First-principles data

As measured, bulk CaCl2 (Pnnm) has a band gap of 10.5 eV (single crystal, XPS and quantum yield). DFT-PBE predicts that a (1 1 0) slab of calcium chloride [Fm-3m] (4.7 Å film) has a theoretical band gap of 4.8 eV.
PBEsol+D3 predicts that a 2D sheet of Sn3Se2S4 [P-1] (1 layer) has a theoretical band gap of 1.2 eV.
PW91 gives SnGe3Si8 [P3m1] a theoretical gap between filled and empty levels of 0.100 eV.
CHGNet 0.3.0+D3(BJ) (machine-learned potential) gives a (0 0 1) slab of ferruccite (sodium tetrafluoroborate) [Cmcm] (13.7 Å film) a surface energy of 0.2 J/m2.
DFT-PBEsol gives a neutral F-site vacancy (1-fold site) in rubidium gallium vanadium fluoride Rb4GaVF12 [P-3m1] (36-atom cell) a mean outward shift of the defect site's first shell of neighbours of 0.162 Å and a largest shift of a host atom of 0.781 Å.
In experiments on BN (hexagonal (layered), P63/mmc), the smallest direct gap is 6.42 eV (film, 300 K, photocurrent excitation spectroscopy). PBE0@PBE predicts that a 2D sheet of boron nitride [P-6m2] (1 layer) has a theoretical smallest direct gap of 6.830 eV.
revPBE+D3(BJ) predicts that ordered Al0.75In0.25N [Pm-3m] has a theoretical widest gap near the Fermi level of 1.836 eV and a theoretical gap between filled and empty levels of 1.836 eV.
DFT-PBE gives a (0 0 1) slab of alpha-molybdenum digermanide (17.1 Å film) (remark: doubtful: it includes the strain energy of another functional's geometry) a surface energy of 2.2 J/m2.
RPBE gives a (1 1 0) slab of CsCl-type ruthenium aluminide (10.6 Å film) a work function of 4.6 eV.
SevenNet-l3i5 (machine-learned potential) gives a neutral interstitial O atom in Zn4SSeTe2 [Cm] (32-atom cell, from the pure elements) a formation energy of -0.2 eV.
DFT-PBEsol predicts that a (11-20) slab of SnGeSeTe [R3m] (4.2 Å film) has a mean distance to the nearest neighbour of 2.657 Å, a distance between the film's outermost nuclei of 2.116 Å and a shortest distance between two atoms of 2.551 Å.
DFT-PBE predicts that Rb2BiSbAl2O7 [P3m1] has an energy of mixing from Rb2Sb2Al2O7 and Rb2Bi2Al2O7 in the P-3m1 structure of -0.928 meV/atom.
r2SCAN+rVV10 predicts that a 2D sheet of GeSb2Se2Te2 [R3m] (1 layer) (remark: doubtful) has an electron affinity of 5.6 eV.
optB88-vdW predicts that Se2S [P1] has an energy of mixing from Se and S in the P3121 structure of 22.48 meV/atom.
r2SCAN+SOC gives a neutral interstitial B atom in Lu-Th-Al compound LuThAl6 [P-6m2] (24-atom cell, from the pure elements) (remark: doubtful: it includes the strain energy of another functional's geometry) a formation energy of 1.2 eV.
DFT-r2SCAN gives a (10-10) slab of cinnabar-type mercury selenide (6.2 Å film) an electron affinity of 4.4 eV.
DFT (LDA) predicts that the (11-20) surface of InAlAsSb [P3m1] (8.5 Å film) has a surface energy of 0.5 J/m2.
DFT-PBE predicts that Hf4Ta2In5 [C2/c] has a mean distance from Ta to its 11 nearest neighbours of 3.048 Å and a mean distance from Hf to its 11 nearest neighbours of 3.107 Å.
MACE-MPA-0+D3(BJ) (machine-learned potential) gives a neutral O-site vacancy (next to 2 Zr) in PZT 50/50 [Pmm2] (30-atom cell, from the pure elements) a formation energy of 5.3 eV.
rev-vdW-DF2 predicts that a (10-10) slab of tantalum niobium nitride Ta5NbN6 [P-62m] (9.0 Å film) has a theoretical band gap of 0.0 eV.
DFT-PBE predicts that a (1 1 0) slab of rock-salt titanium carbide (6.1 Å film) has a density of states within about 0.2 eV of the Fermi level of 0.216 states/eV per atom.
DFT-PBEsol predicts that the cadmium mercury zinc sulfide CdHgZn2S4 [P3m1] has an elastic constant C13 of 47.13 GPa, an elastic constant C33 of 127.8 GPa, an elastic constant C44 of 19.90 GPa, a Poisson's ratio (Hill average) of 0.346, a longitudinal speed of sound in a polycrystal of 4.245 km/s and a transverse speed of sound in a polycrystal of 2.059 km/s.
DFT-PBEsol gives a Ga substitutional on Al (site 3 of 4) in Al2AsN [Cm] (1 in 16) a density of states within about 0.4 eV of the Fermi level of 0.057 states/eV per atom.
DFT (LDA) predicts that a (1 0 0) slab of potassium tetrafluorogallate [I-4m2] (3.7 Å film) has an ionization potential of 8.2 eV.
DFT (LDA) predicts that the (11-20) surface of RuIr [P-6m2] (8.1 Å film) (remark: doubtful: it includes the strain energy of another functional's geometry) has a surface energy of 3.9 J/m2.
DFT-PBE predicts that the zinc hafnium oxide ZnHfO3 [R3c] has a volume of 12 Å³/atom.
DFT-PBE gives a (0 1 0) slab of monoclinic zirconia [P2_1/c] (7.9 Å film) a mean distance to the nearest neighbour of 2.028 Å, a distance between the film's outermost nuclei of 6.836 Å and a shortest distance between two atoms of 1.933 Å.
As measured, TiO2 (phase not stated) has an electron affinity of 4 eV. DFT-PBE gives a (0 0 1) slab of baddeleyite-type titanium dioxide [P2_1/c] (7.4 Å film) an electron affinity of 4.8 eV.
DFT-PBE predicts that the (100) surface of BaPbSn2O6 [I-42m] (11.7 Å film) has a mean distance to the nearest neighbour of 2.166 Å, a distance between the film's outermost nuclei of 11.04 Å and a shortest distance between two atoms of 1.971 Å.
AM05 predicts that MgCd3O4 [P3m1] has a formation energy of -1.4 eV/atom.
r2SCAN+D3(BJ) predicts that a Sb substitutional on Se (site 1 of 2) in Cd3Hg3Se2Te4 [P1] (1 in 4) (remark: doubtful: it includes the strain energy of another functional's geometry) has a substitution energy of 1.8 eV.
DFT-r2SCAN gives a (1 1 0) slab of Pt-Ag-Cu-Zn compound PtAgCuZn [Pmm2] (6.7 Å film) a mean distance to the nearest neighbour of 2.609 Å, a distance between the film's outermost nuclei of 4.838 Å and a shortest distance between two atoms of 2.562 Å.